Computed values

## cinnabar-type HgTe, pressurized to 1 GPa
MACE-MPA-0 (machine-learned potential) results
volume: 32 Å³ per atom
experimental value: HgTe (F-43m) at ambient pressure: volume = 33.85 Å³/atom (diffraction)

## Pb4Sn3Te7 (space group C2/m), +2% uniaxial strain along [100]
MACE-MPA-0 (machine-learned potential) results
volume: 35 Å³ per atom

## CuAu-ordered GaAlN₂ (space group #115)
PBEsol results
volume: 11 Å³ per atom

## PtCu6 (space group R-3m), at 5 GPa
WC results
volume: 12 Å³ per atom

## In3ScN4 (space group R3m)
RPBE results
volume: 16 Å³ per atom

## Mn2SbPSe6 (space group R3), -2.4% biaxial strain in the (0001) plane
rVV10 results
volume: 24 Å³ per atom

## rocksalt TiN
LDA results
volume: 9 Å³ per atom
experimental value: volume = 9.51 Å³/atom (diffraction)

## perovskite Ti₃AlN, pressurized to 6 GPa
PBEsol results
volume: 13 Å³ per atom

## rhombohedral Ba₂BiTaO₆ (space group #148), ε_biax = -1% in the (0001) plane
PET-OMAD-S (machine-learned potential) results
volume: 15 Å³ per atom

## Hf3TiN4 (space group Cmmm), +1% biaxial strain in the (100) plane
MACE-MPA-0 (machine-learned potential) results
volume: 11 Å³ per atom

## monoclinic Cd₃Bi₂S₂Cl₈ (space group #12)
PBE+D3(BJ) results
volume: 26 Å³ per atom

## rhombohedral Ta₆NbC₇ (space group #166)
PBEsol results
volume: 11 Å³ per atom

## monoclinic AlB₇N₈ (space group #8), pressurized to 4 GPa
PBE+D3(BJ) results
volume: 8 Å³ per atom

## B2 KBr, pressurized to 4 GPa
LDA results
volume: 25 Å³ per atom
experimental value: KBr (Fm-3m) at ambient pressure: volume = 35.69 Å³/atom (diffraction)

## AlB3N3P (space group Pmm2)
r2SCAN+D3(BJ) results
volume: 11 Å³ per atom

## ZrSe3 (space group P21/m)
r2SCAN+D3(BJ) results
volume: 24 Å³ per atom
experimental value: volume = 23.74 Å³/atom (diffraction)